We ran PBEsol+D3(BJ) on K2CaIBr3 (Cm, No. 8) (uniaxial strain ∥ [010]: +1%) and found that its theoretical band gap is 3.5 eV. When Mn2CoIn (F-43m) is calculated with PBEsol+SOC (remark: not the ground state), the net magnetic moment is 2.0 μB per atom. When Mn2CoIn (F-43m) is measured, the saturation moment per atom is 0.475 μB (polycrystal, 5 K, SQUID). We ran DFT (PBEsol) on Cs2Ti2O5 (C2/m, No. 12) and found that its shear modulus (Hill average) is 30.05 GPa, its Young's modulus (Hill average) is 76.91 GPa, its Poisson's ratio (Hill average) is 0.280, its longitudinal speed of sound in a polycrystal is 4.602 km/s and its transverse speed of sound in a polycrystal is 2.544 km/s. When In2AlP2As (I-4m2, No. 119) is calculated with r2SCAN meta-GGA, the lowest optical phonon at the zone centre (negative if imaginary) is 59.68 cm⁻¹, the mean lattice thermal conductivity at 300 K is 22.50 W/(m K), the lattice thermal conductivity across the c axis at 300 K is 25.90 W/(m K) and the mean lattice thermal conductivity at 300 K with a single isotope of each element is 22.53 W/(m K). When Pb2Sn2TeSSe2 (Pm) is calculated with HSE06 hybrid DFT, the formation energy is -0.4 eV per atom. We ran r2SCAN meta-GGA on ordered PbHg2S0.5Te2.5 (P3m1, No. 156) (in the unit cell of Cd2Hg4STe5) and found that its lowest optical phonon at the zone centre (negative if imaginary) is -29.24 cm⁻¹. When TaW3Mo4 (Pmm2, No. 25) is calculated with PET-OMAD-S (machine-learned potential), the formation energy is 0.1 eV per atom. When YInS3 (Pnma, No. 62) is calculated with r2SCAN+D3(BJ)-ATM, the formation energy is -1.6 eV per atom. We ran PBEsol+DMFT on CdTiSO6 (P312, No. 149) and found that its theoretical band gap is 3.5 eV. When CuNiO2 (C2/m) (+0.5% biaxial strain in the (001) plane) is calculated with r2SCAN+rVV10 (remark: doubtful), the net magnetic moment is 0.2 μB per atom. When MgCoMn3O8 (P63mc) is calculated with DFT-LDA (remark: not the ground state), the largest spin moment on one atom is 2.618 μB. When ordered Hf0.8Zr0.2S1.2Se0.8 (P3m1, No. 156) is calculated with PET-MAD-S 1.6+D3(BJ) (machine-learned potential), the volume is 23 Å³ per atom. When Mg2Cd3Se2Te3 (Imm2) (at 8 GPa) is calculated with HSE06 hybrid DFT, the theoretical band gap is 2.3 eV. We ran PET-OMAD-S (machine-learned potential) on CsHgZn3As3 (Pmm2) and found that its lowest optical phonon at the zone centre (negative if imaginary) is -42.61 cm⁻¹. We ran BEEF-vdW on Ti2As (P-62m, No. 189) and found that its formation energy is -0.8 eV per atom. When Cs2InGaH4 (Amm2) is calculated with r2SCAN meta-GGA (remark: doubtful: two programs disagree under PBEsol), the mean electronic relative permittivity is 5.576 and the long-wavelength refractive index (mean over directions) is 2.361. When Zr2CO (Pmma, No. 51) is calculated with SevenNet-0 (machine-learned potential), the shear modulus (Hill average) is 69.97 GPa, the Young's modulus (Hill average) is 183.7 GPa, the Poisson's ratio (Hill average) is 0.312, the longitudinal speed of sound in a polycrystal is 6.140 km/s, the transverse speed of sound in a polycrystal is 3.207 km/s and the elastic Debye temperature is 456.1 K. We ran HSE06 hybrid DFT on HfPd5 (Cmmm) and found that its formation energy is -0.8 eV per atom. We ran HSE06 hybrid DFT on ordered YTe0.5Se0.5 (R3m, No. 160) (uniaxial strain ∥ [11-20]: -0.75%) and found that its density of states within about 0.2 eV of the Fermi level is 0.108 states/eV per atom, its energy relative to the unstrained cell is 0.415 meV/atom and its uniaxial stress, positive in tension is -0.681 GPa. We ran r2SCAN meta-GGA on SnCd4Se5 (I-4, No. 82) (under biaxial strain of +2% in the (001) plane) (remark: without LO-TO splitting) and found that its highest zone-center phonon frequency is 177 cm⁻¹. When Nb5Pd (Cmmm, No. 65) (under biaxial strain of -2% in the (010) plane) is calculated with PET-OMat-S (machine-learned potential) (remark: without LO-TO splitting), the highest zone-center phonon frequency is 238 cm⁻¹. We ran r2SCAN meta-GGA on Ru5Ni (P-6m2, No. 187) (at p = 20 GPa) and found that its lowest optical phonon at the zone centre (negative if imaginary) is 89.36 cm⁻¹. When NaCl-type ScS is calculated with DFT-LDA, the volume is 17 Å³ per atom. Experiment gives it a volume of 17.23 Å³/atom (diffraction). When Li2PdH4 (I4/mmm, No. 139) is calculated with HSE06 hybrid DFT, the volume is 9 Å³ per atom.